Within MACE-MPA-0 (machine-learned potential), cubic PdTe2 (palladium ditelluride) (Pa-3) (at 4 gigapascals) is found to have a volume per atom of 24 Å^3/atom. As measured, PdTe2 (P-3m1) at ambient pressure has a volume of 23.90 Å³/atom (113 K, diffraction). monoclinic NaP2BiSe6 (P21) (biaxial ε∥ = -0.5%, (001) plane) was studied in HSE06@PBE, where its calculated VBM–CBM gap equals 2.5 eV. cubic Al3GaN4 (P-43m) (at 16 gigapascals) was studied in DFT-LDA, where its lowest zone-center optical phonon frequency (negative if imaginary) equals 248.4 1/cm, its orientationally averaged electronic relative permittivity εr,∞ equals 4.660, its orientationally averaged refractive index in the long-wavelength limit equals 2.159 and its double refraction (ne − no) equals 0.000. trigonal SrSi2 (strontium disilicide) (P-3m1) was studied in GGA-PBE, where its ΔEf equals -0.4 eV per atom. As measured, SrSi2 (I41/amd) has a formation enthalpy of -0.4177 eV/atom (298 K, Knudsen effusion mass spectrometry and weight loss). Within SevenNet-0 (machine-learned potential), orthorhombic Hf2PbBaO6 (Amm2) (remark: without LO-TO splitting) is found to have a maximum zone-center phonon frequency (no LO-TO splitting) of 760 1/cm. h-ScN (P63/mmc) was studied in GGA-PBEsol (remark: doubtful), where its static dielectric constant ε0 equals 35. In the lab, ScN (Fm-3m) shows a static permittivity of 29.5 (film, spectroscopic ellipsometry). Within HSE06 hybrid DFT, an atomically thin sheet of SnHfS2Se2 (in-plane uniaxial ε = +2%, ⊥ shortest lattice translation) is found to have a calculated VBM–CBM gap of 0.5 eV. orthorhombic Ni6FeMn (Cmmm) was studied in MEAM (force field), where its volume per atom equals 11 Å^3/atom.